Calculated properties

Compound & Symmetry & Case & Theory & Remark & Cell volume per atom [Å^3/atom] & experiment \\
\hline
NaLuO2 & P63/mmc & at 2 GPa & SCAN & - & 12.9 & - \\
IrCuAl4 & No. 12 & - & optB88-vdW & - & 14.6 & - \\
Fe5Ni & No. 123 & - & PET-OMat-S (machine-learned potential) & not the ground state & 11.6 & - \\
TiCoGe & No. 189 & -1.2% uniaxial strain along [11-20] & r2SCAN+rVV10 & - & 13.3 & - \\
L21 MnCu2Al & - & - & HSE06 & - & 13.6 & volume 13.17 Å³/atom (diffraction) \\
MgZn2SeTe2 & No. 44 & - & AM05 & - & 27.8 & - \\
WAl & I41/amd & - & r2SCAN+D3(BJ)-ATM & doubtful & 14.9 & - \\
vacancy-ordered double perovskite cesium tellurium iodide & - & - & HSE06 & - & 47.8 & - \\
Zr2MoAu & Fm-3m & +3% biaxial strain in the (001) plane & HISS & - & 19.5 & - \\
TiAgF6 & No. 2 & +1.5% biaxial strain in the (001) plane & MACE-MPA-0 (machine-learned potential) & - & 16.6 & unstrained TiAgF6 (P-1): volume 14.10 Å³/atom (diffraction) \\
Y2ZrO3 & I4/mmm & - & BEEF-vdW & - & 13.7 & - \\
scandium antimonide (ScSb) & No. 194 & at 0.5 GPa & HSE06 & - & 25.6 & ScSb (Fm-3m) at ambient pressure: volume 25.05 Å³/atom (diffraction) \\